Simulation summary

ordered LiTa$_{0.5}$Nb$_{0.5}$O$_3$ [R$\bar{3}$, no. 148] / PBEsol / hole effective mass (harmonic mean over directions): 1.744 m_0
ordered Nb$_{0.5}$Ta$_{0.5}$C [P4/mmm, no. 123], on the lattice of HfTaC2 / PBEsol / D(E) averaged from about 0.2 eV below to about 0.2 eV above E$_F$: 0.349 states/eV per atom / mean Fermi velocity ⟨v$_F$⟩: 8.312 10⁵ m/s
Fe$_2$CoNi$_2$ [R$\bar{3}$m, no. 166] / MEAM (force field) / compression modulus: 193 GPa
aluminium orthophosphate [I$\bar{4}$, no. 82] / PBEsol / V/N: 16 Å³/atom [lab value: AlPO4 (P3221): volume = 12.88 Å³/atom (298 K, diffraction)]